formula; symmetry; system; functional; theoretical minimum direct band gap [eV]; experiment
HfZrO4; Pc; +0.5% uniaxial strain along [100]; PBE0@PBE; 6.479; -
BP; P-6m2; +2% biaxial strain in the (0001) plane, other dimensions held; GFN1-xTB (tight binding); 0.720; BP (F-43m): smallest direct gap = 4.25 eV (film, photo- and electroreflectance)
trigonal Sr4Nb2O9; P-3m1; at the lattice parameters of Ba4Nb2O9; DFT (PBE); 2.869; -
alpha-alane (aluminum trihydride); -; -0.75% (10-10) biaxial strain; GW (G0W0 from PBE); 4.842; unstrained AlH3 (R-3c): optical gap = 3.72 eV (powder, UV-vis diffuse reflectance absorption edge)